Calculated properties

Within PBEsol, ordered W₀.₂₅Mo₀.₇₅ (P4/mmm) is found to have an average volume per atom of 15.4 Å³/atom. HfN₆Nb₅ (P6̄m2) (+2.4% strain along [112̄0], no Poisson relaxation) was studied in LDA, where its calculated E_gap equals 0.00 eV. TeZn (P6₃/mmc) was studied in PET-MAD-S 1.6 (machine-learned potential), where its average volume per atom equals 23.9 Å³/atom. Measurements on TeZn (F-43m) find a volume of 28.08 Å³/atom (diffraction). Within PBE, AlMg (R3̄m) is found to have an elastic-constant Debye temperature TD of 438.1 K. Within WC, ordered Sc₀.₅In₀.₅N (P3m1) (under biaxial strain of -1% in the (0001) plane) is found to have a calculated E_gap of 1.43 eV. PbBeS2 (I4/mcm) was studied in LDA, where its average volume per atom equals 18.2 Å³/atom. anatase O₂Ti ((100) plane strained biaxially by -3%, remaining dimensions unchanged) was studied in SevenNet-l3i5 (machine-learned potential), where its lowest optical-branch frequency at the BZ center (negative for an imaginary mode) equals 93.34 1/cm. Within PBE, Mg2Zn3O5 (R3m) (-1% uniaxial strain along [0001]) is found to have a calculated Eg (direct) of 1.360 eV. When Zn0.6Mg0.4O (alloy, wurtzite, P63mc) is measured, the optical gap is 4.35 eV (film, 298 K, direct-gap plot, excitonic edge, barrier layer, optical transmittance). CsCl-type CuZr was studied in PBEsol, where its average volume per atom equals 16.7 Å³/atom. Within PET-MAD-S 1.6 (machine-learned potential), Ag₂BaSe₄Ti (I222) is found to have a GH of 13.07 GPa and a Young's modulus (Voigt–Reuss–Hill average) of 34.99 GPa. GeO₆Si₂ (C2) (under biaxial strain of +2.4% in the (001) plane) was studied in PBE (remark: doubtful), where its harmonic mean of the directional hole effective masses equals 3.550 m₀. AgAu₂Ni (F4̄3m) was studied in PET-OMat-S (machine-learned potential) (remark: without LO-TO splitting), where its highest-frequency Γ mode without LO–TO splitting equals 161 1/cm. half-Heusler MnPdSb (F-43m) was studied in r2SCAN, where its DOS within ~0.2 eV of EF equals 0.299 states/eV per atom, its Fermi-surface average of vF equals 8.619 10⁵ m/s, its spin polarization P close to the Fermi level equals 35.66 %, its GH equals 29.74 GPa, its Young's modulus (Voigt–Reuss–Hill average) equals 81.37 GPa and its elastic stiffness c11 equals 128.1 GPa. AlAs₂B (R3m) (uniaxial strain ∥ [11̄00]: +3.6%) was studied in HSE06@PBE, where its calculated Eg (direct) equals 0.839 eV. AgAl₆AuLa₂ (P4mm) (uniaxial strain ∥ [010]: +2%) was studied in PBEsol, where its ⟨ε⊥⟩ equals -0.505 %. Within PBEsol, Y6ScInN8 (C2/m) is found to have a calculated Eg (direct) of 0.663 eV. Within PBEsol, In₃N₆Sc₂Y (C2/m) (under biaxial strain of +0.5% in the (010) plane) is found to have a unit-cell parameter a of 14.40 Å, a lattice parameter b of 3.286 Å, a c of 6.491 Å, a mass density of 6.762 g cm⁻³, a ⟨dNN⟩ of 2.271 Å and a shortest bond length from Y to its first coordination sphere of 2.326 Å. WSiC2 (P63mc) was studied in r2SCAN, where its lowest optical-branch frequency at the BZ center (negative for an imaginary mode) equals 63.63 1/cm. P₂Sn (Pa3̄) was studied in PBEsol, where its average volume per atom equals 20.8 Å³/atom. ordered Hf₀.₂₅Ti₀.₇₅O₂ (C222) (uniaxial strain ∥ [100]: +2.25%) was studied in revPBE (remark: doubtful), where its harmonic mean of the directional hole effective masses equals 2.283 m₀. Cu₂InO₄Y (C2/m) was studied in PBEsol, where its electron effective mass equals 0.52 m₀. ordered Mo₀.₅W₀.₅Te₂ (P3̄m1) was studied in rev-vdW-DF2, where its unit-cell parameter a equals 3.535 Å, its c equals 28.17 Å, its mass density equals 8.608 g cm⁻³ and its ⟨dNN⟩ equals 2.734 Å. Al₄MgO₈Zn (F4̄3m) was studied in PBEsol, where its average volume per atom equals 9.5 Å³/atom. Within PBE, ordered CdS₀.₅Se₀.₅ (P3m1) (+1.5% strain along [0001], no Poisson relaxation) is found to have a ⟨dNN⟩ of 2.615 Å, a shortest bond length from Se to its first coordination sphere of 2.669 Å and a d_max from Se to its first coordination shell of 2.710 Å.